With DFT-r2SCAN, we obtain for ordered W$_{0.875}$Mo$_{0.125}$ (P-4m2, #115) a density of states within about 0.2 eV of the Fermi level of 0.295 states/eV per atom.

With PW91, we obtain for ordered Nb$_{0.5}$Ta$_{0.5}$Co$_{3}$ (P-6m2, #187) a density of states within about 0.2 eV of the Fermi level of 0.902 states/eV per atom.

With DFT-PBEsol, we obtain for Ti3AlC (Pm-3m) a density of states within about 0.2 eV of the Fermi level of 0.575 states/eV per atom, a shear modulus (Hill average) of 108.5 GPa, a Young's modulus (Hill average) of 266.4 GPa, an elastic constant C11 of 346.9 GPa, an elastic constant C12 of 70.61 GPa and an elastic constant C44 of 92.33 GPa. When it is measured, the shear modulus is 83.4 GPa (powder) and the Young's modulus is 208.9 GPa (powder).

Calculations on PdTe$_{2}$ (palladium ditelluride) (P-3m1, #164) (biaxially strained by +2.4% in the (0001) plane, cell otherwise fixed) with DFT-PBE yield a density of states within about 0.2 eV of the Fermi level of 0.497 states/eV per atom, a mean Fermi velocity of 5.894 10⁵ m/s, an energy relative to the unstrained cell of 12.78 meV/atom and a mean in-plane stress, positive in tension of 3.144 GPa.

Calculations on full-Heusler SnNi$_{2}$Lu with WC yield a density of states within about 0.2 eV of the Fermi level of 0.641 states/eV per atom and a mean Fermi velocity of 4.008 10⁵ m/s.

With DFT-PBE, we obtain for AuIn2 (Fm-3m) (at 3 GPa) a density of states within about 0.2 eV of the Fermi level of 0.330 states/eV per atom and a mean Fermi velocity of 11.65 10⁵ m/s.

With DFT (LDA), we obtain for Ag2BC2 (I4/mmm) a density of states within about 0.2 eV of the Fermi level of 0.338 states/eV per atom.

Calculations on Pt (Fm-3m) (-1.5% biaxial strain in the (001) plane) with DFT-r2SCAN yield a density of states within about 0.2 eV of the Fermi level of 1.706 states/eV per atom, a mean Fermi velocity of 4.326 10⁵ m/s, a Drude plasma energy (mean over directions) of 9.019 eV, a Drude plasma energy (in the basal plane) of 9.048 eV, a Drude plasma energy (along c) of 8.960 eV and a resistivity times mean free path, ρλ (mean over directions) of 3.611 10⁻¹⁶ Ω m². When unstrained Pt (Fm-3m) is measured, the plasma energy is 5.15 eV (Drude fit by eye to infrared optical constants), the plasma energy is 6.6 eV (300 K, infrared Drude fit) and the plasma energy is 5.1 eV.

With DFT-PBEsol, we obtain for Al3S2 (R32) a density of states within about 0.2 eV of the Fermi level of 0.374 states/eV per atom, an elastic constant C11 of 55.38 GPa, an elastic constant C12 of 66.63 GPa, an elastic constant C13 of 13.94 GPa, an elastic constant C33 of 89.36 GPa and an elastic constant C44 of -1.89 GPa.

Calculations on Mo (molybdenum) (P = 5 GPa) with PW91+SOC yield a density of states within about 0.2 eV of the Fermi level of 0.620 states/eV per atom and a mean Fermi velocity of 8.077 10⁵ m/s.

Calculations on hcp elemental cadmium (P = 4 GPa) with DFT-PBEsol yield a density of states within about 0.2 eV of the Fermi level of 0.245 states/eV per atom and a mean Fermi velocity of 12.54 10⁵ m/s.

Calculations on Al$_{4}$CuIr (I422, #97) with DFT-r2SCAN yield a density of states within about 0.2 eV of the Fermi level of 0.324 states/eV per atom, a Drude plasma energy (mean over directions) of 5.770 eV, a Drude plasma energy (in the basal plane) of 6.133 eV, a Drude plasma energy (along c) of 4.965 eV, a resistivity times mean free path, ρλ (mean over directions) of 12.00 10⁻¹⁶ Ω m² and a resistivity times mean free path, ρλ (in the basal plane) of 10.61 10⁻¹⁶ Ω m².

Calculations on ordered Ga$_{0.5}$Al$_{0.5}$As (R-3m, #166) with DFT-r2SCAN yield a density of states within about 0.2 eV of the Fermi level of 0.483 states/eV per atom and a mean Fermi velocity of 7.266 10⁵ m/s.

Calculations on AlB2-type yttrium diboride with LAK yield a density of states within about 0.2 eV of the Fermi level of 0.272 states/eV per atom and a mean Fermi velocity of 6.585 10⁵ m/s.

Calculations on nickeline (NiAs) (P63/mmc) (at 4 GPa) with DFT-PBEsol yield a density of states within about 0.2 eV of the Fermi level of 0.529 states/eV per atom, a mean Fermi velocity of 5.990 10⁵ m/s, a shear modulus (Hill average) of 56.60 GPa, a Young's modulus (Hill average) of 153.1 GPa, an elastic constant C11 of 234.8 GPa and an elastic constant C12 of 155.3 GPa.

With DFT-PBEsol, we obtain for AlTi$_{3}$B (Pm-3m, #221) (with the lattice vectors of Ti$_{3}$AlC) a density of states within about 0.2 eV of the Fermi level of 0.551 states/eV per atom.

With vdW-DF2, we obtain for TiNb$_{2}$C$_{3}$ (P-3m1, #164) a density of states within about 0.2 eV of the Fermi level of 0.377 states/eV per atom.

With DFT-PBEsol, we obtain for indium(II) telluride-II a density of states within about 0.2 eV of the Fermi level of 0.451 states/eV per atom and a mean Fermi velocity of 10.28 10⁵ m/s.

Calculations on In$_{2}$Zn (Fm-3m, #225) (with the lattice vectors of AuIn$_{2}$) with PBE+SOC yield a density of states within about 0.2 eV of the Fermi level of 0.375 states/eV per atom.

Calculations on rock-salt lutetium monosulfide (biaxially strained by +1.5% in the (001) plane, cell otherwise fixed) with DFT-PBEsol yield a density of states within about 0.2 eV of the Fermi level of 0.419 states/eV per atom, a mean Fermi velocity of 9.210 10⁵ m/s, a Drude plasma energy (mean over directions) of 7.221 eV, a Drude plasma energy (in the basal plane) of 7.178 eV, a Drude plasma energy (along c) of 7.307 eV and a resistivity times mean free path, ρλ (mean over directions) of 9.422 10⁻¹⁶ Ω m².

Calculations on Ti$_{2}$CS MAX phase (P = 5 GPa) with DFT-r2SCAN yield a density of states within about 0.2 eV of the Fermi level of 0.246 states/eV per atom.

With DFT-PBE, we obtain for Ir$_{2}$Y (Fd-3m, #227) (with the lattice vectors of YAl$_{2}$) a density of states within about 0.2 eV of the Fermi level of 0.700 states/eV per atom.

With PBE+SOC, we obtain for AgNb$_{3}$ (Pm-3m, #221) (with the lattice vectors of W$_{3}$Ag) a density of states within about 0.2 eV of the Fermi level of 1.138 states/eV per atom and a mean Fermi velocity of 4.264 10⁵ m/s.

Calculations on rutile osmium(IV) oxide (biaxially strained by +1% in the (001) plane) with DFT-r2SCAN yield a density of states within about 0.2 eV of the Fermi level of 0.400 states/eV per atom, a Drude plasma energy (mean over directions) of 3.376 eV, a Drude plasma energy (in the basal plane) of 3.487 eV, a Drude plasma energy (along c) of 3.140 eV, a resistivity times mean free path, ρλ (mean over directions) of 16.84 10⁻¹⁶ Ω m² and a resistivity times mean free path, ρλ (in the basal plane) of 15.77 10⁻¹⁶ Ω m².

Calculations on Ga$_{3}$Rh (Pm-3m, #221) (with the lattice vectors of RhAl$_{3}$) with optB88-vdW yield a density of states within about 0.2 eV of the Fermi level of 0.558 states/eV per atom.

Calculations on Ti2InC (P63/mmc) with DFT (LDA) yield a density of states within about 0.2 eV of the Fermi level of 0.308 states/eV per atom.

With RPBE, we obtain for C15 ZrMo2 (Fd-3m) (+1.2% biaxial strain in the (001) plane) a density of states within about 0.2 eV of the Fermi level of 0.553 states/eV per atom.

Calculations on B2 RuTi (Pm-3m, #221) (biaxially strained by +2% in the (110) plane) with DFT-PBEsol yield a density of states within about 0.2 eV of the Fermi level of 0.255 states/eV per atom, a mean Fermi velocity of 7.104 10⁵ m/s, a Drude plasma energy (mean over directions) of 4.799 eV, a resistivity times mean free path, ρλ (mean over directions) of 15.16 10⁻¹⁶ Ω m², an energy relative to the unstrained cell of 13.14 meV/atom and a mean in-plane stress, positive in tension of 7.310 GPa.

With DFT-PBEsol, we obtain for A15 V3Si (Pm-3n) (at 12 GPa) a density of states within about 0.2 eV of the Fermi level of 1.432 states/eV per atom.

With DFT-PBE, we obtain for AlB2-type titanium diboride (P6/mmm, #191) a density of states within about 0.2 eV of the Fermi level of 0.131 states/eV per atom.

Calculations on rock-salt scandium monophosphide with DFT-r2SCAN yield a density of states within about 0.2 eV of the Fermi level of 0.104 states/eV per atom, a Drude plasma energy (mean over directions) of 2.684 eV and a resistivity times mean free path, ρλ (mean over directions) of 49.52 10⁻¹⁶ Ω m².

With LAK, we obtain for In$_{2}$IrLi (Fm-3m, #225) a density of states within about 0.2 eV of the Fermi level of 0.339 states/eV per atom and a mean Fermi velocity of 9.589 10⁵ m/s.